First-principles data

[PET-MAD-S 1.6+D3(BJ) (machine-learned potential)] GaInO3 (R3c, No. 161): volume = 10.9 Å³ per atom [measured: GaInO3 (P63/mmc): volume 11.42 Å³/atom (diffraction)]
[PBEsol] Cr2N5Ti3 (C2/m, No. 12), (100)-oriented surface, thickness t = 12.8 Å: surface energy = 2.70 J/m²
[r2SCAN] 3R-MoSSe (R3m, No. 160), isolated sheet, 4-layer-thick film (remark: doubtful): work function = 5.95 eV
[r2SCAN] In2O3 (C2/m): shortest distance between two atoms = 2.063 Å
[PBE+D3(BJ)] NbWS2Se2 (P3m1), neutral S vacancy (next to 3 W), 24-atom cell, from the pure elements: formation energy = 3.93 eV
[PBEsol] YLiSi (P-62m): calculated band gap = 0.00 eV
[r2SCAN] ordered Ta0.5Nb0.5N (Pc, No. 7): volume = 10.8 Å³ per atom
[PBEsol] Al2AsP (P3m1): volume = 21.6 Å³ per atom
[MACE-MPA-0+D3(BJ) (machine-learned potential)] triarsenic acid (H5As3O10) (P-1, No. 2): volume = 10.7 Å³ per atom [measured: volume 10.29 Å³/atom (diffraction)]
[optB88-vdW] MgZnO2 (Pmma), Mn substituting for Zn, 1 in 8 (remark: doubtful: it includes the strain energy of another functional's geometry): substitution energy = 0.34 eV
[MACE-MPA-0 (machine-learned potential)] In4N3Cl3 (Cm) (remark: doubtful: it relaxed to a cell whose proportions differ from the given one's by over 8%): volume = 22.5 Å³ per atom
[PBE+D3(BJ)] ordered Sn0.75Ge0.25 (P3m1, No. 156), (11-20)-oriented surface, H-capped slab of thickness 4.5 Å: electron affinity = 3.13 eV
[r2SCAN] wurtzite mercury(II) sulfide (P6_3mc, No. 186): volume = 26.1 Å³ per atom [measured: HgS (F-43m): volume 25.05 Å³/atom (diffraction)]
[HSE06] Cd3S2Se (P3m1, No. 156), (11-20)-oriented surface, thickness t = 4.3 Å: electron affinity = 3.54 eV
[PBE+D3(BJ)] MoReSe4 (Cm), sheet, 2 layers: mean distance to the nearest neighbour = 2.514 Å, height between the outermost atoms = 10.00 Å, mean spacing of the layers = 6.425 Å
[PBEsol] MnP-type platinum monosilicide, (001)-oriented surface, thickness t = 8.9 Å: density of states within about 0.2 eV of the Fermi level = 0.384 states/eV per atom
[PBEsol] C2HfSi (R3m, No. 160), B_{Si}, site fraction 1/7: calculated widest gap near the Fermi level = 0.965 eV, calculated gap between filled and empty levels = 0.000 eV
[PBEsol] BiPtTe (P2_13, No. 198), (001)-oriented surface, thickness t = 6.8 Å: calculated smallest direct gap = 0.325 eV
[PBE+SOC] N6Nb4TaTi (P3m1, No. 156), C_{N} (site 1 of 6), C doping level: 16.7%: density of states within about 0.4 eV of the Fermi level = 0.364 states/eV per atom
[HSE06] 3C-SiC (F-43m), P substituting for C, 1 in 16: calculated widest gap near the Fermi level = 1.464 eV, calculated gap between filled and empty levels = 0.000 eV [measured: undoped SiC (3C, F-43m): band gap 2.23 eV (300 K)]
[PBEsol] BN, neutral N-on-B antisite in a sheet, 32-atom cell: ionization potential = 4.56 eV
[PBEsol] Al3Cu (P4/mmm, No. 123): density of states within about 0.4 eV of the Fermi level = 0.344 states/eV per atom
[r²SCAN+rVV10] F12MnSb2 (P-1, No. 2): volume = 13.3 Å³ per atom [measured: volume 14.37 Å³/atom (diffraction)]
[LDA] hexagonal hafnium diboride: density of states within about 0.4 eV of the Fermi level = 0.091 states/eV per atom